{"formula": "cubic CsSnBr3", "sg": "Pm-3m", "case": "-1% uniaxial strain along [110]", "xc": "PBE+D3(BJ)", "V/N [A^3/atom]": 40}
{"formula": "SrEuTi2O6", "sg": "Fm-3m, #225", "case": "under 3 GPa", "xc": "PET-OMat-S (machine-learned potential)", "V/N [A^3/atom]": 12}
{"formula": "Zr4Al2CN", "sg": "P-31m, #162", "xc": "GGA-PBEsol", "V/N [A^3/atom]": 17}
{"formula": "GeSi3O8", "sg": "Cmmm", "xc": "GGA-PBEsol", "V/N [A^3/atom]": 8}
{"formula": "ZnCdTe2", "sg": "P-4m2, #115", "case": "biaxial ε_∥ = +1.2%, (001) plane", "xc": "bond-order (force field)", "V/N [A^3/atom]": 31}
{"formula": "Ba2BiSbO6", "sg": "R-3", "case": "-0.8% biaxial strain in the (10-10) plane", "xc": "GGA-PBEsol", "V/N [A^3/atom]": 15, "lab value": "unstrained Ba2BiSbO6 (R-3): volume = 15.66 Å³/atom (diffraction)"}
{"formula": "Mg3CdZn2Se6", "sg": "P3m1, #156", "xc": "r2SCAN meta-GGA", "V/N [A^3/atom]": 25}
{"formula": "Hg4SeTe3", "sg": "P-43m, #215", "xc": "PBE+D3", "V/N [A^3/atom]": 34}
{"formula": "barium dichloride (BaCl2)", "sg": "Pnma, #62", "case": "biaxial ε_∥ = -2.25%, (100) plane", "xc": "GGA-PBEsol", "V/N [A^3/atom]": 28, "lab value": "unstrained BaCl2 (Pnma): volume = 29.24 Å³/atom (diffraction)"}
{"formula": "WMoO6", "sg": "P21/m", "xc": "PET-MAD-S 1.6 (machine-learned potential)", "V/N [A^3/atom]": 14}
{"formula": "monoclinic InSe", "sg": "C2/m", "xc": "revPBE+D3(BJ)", "V/N [A^3/atom]": 25}
{"formula": "WRu3O8", "sg": "Pmmm, #47", "case": "biaxial ε_∥ = +0.5%, (001) plane", "xc": "r2SCAN meta-GGA", "V/N [A^3/atom]": 11}
{"formula": "AuScTe2", "sg": "P-3m1", "xc": "DFT-LDA", "V/N [A^3/atom]": 24}
{"formula": "ScCo6InN2", "sg": "P4/mmm, #123", "case": "biaxial ε_∥ = -2%, (001) plane", "xc": "GGA-PBEsol", "V/N [A^3/atom]": 11}
{"formula": "Nb3MoS8", "sg": "Pmm2", "xc": "rev-vdW-DF2", "V/N [A^3/atom]": 19}
{"formula": "MgPb2S2Se", "sg": "Immm, #71", "case": "biaxial ε_∥ = -2.4%, (001) plane", "xc": "GGA-PBE", "V/N [A^3/atom]": 24}